Calculated properties

| Compound | Space group | Case | Method | Remark | Result | expt. |
|---|---|---|---|---|---|---|
| ordered Ir₂Ge₀.₅Si₀.₅ | #99 | - | PET-OMat-S (machine-learned potential) | - | formation energy -0.08 eV/atom | - |
| ordered HfS₁.₇₅Te₀.₂₅ | #6 | - | vdW-DF3-opt1 | - | formation energy -1.63 eV/atom | - |
| BeZnTe2 | I-42d | - | r2SCAN | - | mean electron effective mass 0.35 m_e | - |
| AlGaSbBi | #24 | - | r2SCAN | - | density 5.798 g/cm³; mean distance to the nearest neighbour 2.694 Å; lattice constant a 6.251 Å; lattice constant b 6.252 Å; lattice constant c 12.53 Å; mean distance from Ga to its 4 nearest neighbours 2.704 Å | - |
| GaAl₂N₃ | #139 | under an applied pressure of 5 GPa | HSE06 | - | theoretical smallest direct gap 5.213 eV | GaAl2N3 (alloy, P63mc): band gap 4.87 eV (film, optical transmittance and reflectance) |
| VGaF6 | R-3 | - | HSE06 | - | largest spin moment on one atom 1.666 μB | - |
| Sr₂BiH₂ | #139 | - | HISS | - | volume 23.3 Å³/atom | - |
| VH | Cccm | on the lattice of TaH | HSE06 | - | theoretical band gap 0.00 eV | - |
| Ga₂SeSTe | #9 | - | PBEsol | without LO-TO splitting | highest zone-center phonon frequency 352 cm-1 | - |
| K₂RbBiF₆ | #146 | biaxially strained by +1% in the (112̄0) plane | PBEsol+D3 | - | theoretical smallest direct gap 4.821 eV | - |
| Sr4O2IBr3 | Cm | - | PBEsol | - | static dielectric constant 10.8 | - |
| LaTi₃ | #65 | - | PBEsol | - | density 6.084 g/cm³; mean distance to the nearest neighbour 2.939 Å; lattice constant a 6.139 Å; lattice constant b 7.168 Å; lattice constant c 3.505 Å; mean distance from the Ti site to its 12 nearest neighbours 3.055 Å | - |
| hexagonal lanthana | #164 | biaxially strained by +1.6% in the (101̄0) plane | r2SCAN | - | lowest optical phonon at the zone centre (negative if imaginary) 99.27 cm⁻¹ | - |
| MgGa₂ | #227 | - | r2SCAN | - | formation energy -0.04 eV/atom | MgGa2 (phase not stated): formation enthalpy -27.72 kJ/mol (derived from measured fusion and liquid mixing enthalpies, fusion and mixing calorimetry) |
| ScTe (scandium monotelluride) | #194 | biaxially strained by +1.6% in the (0001) plane | WC | - | volume 24.9 Å³/atom | unstrained ScTe (P63/mmc): volume 24.71 Å³/atom (293 K, diffraction) |
| Y₂LuFeO | #123 | under an applied pressure of 15 GPa | HSE06 | - | theoretical band gap 0.00 eV | - |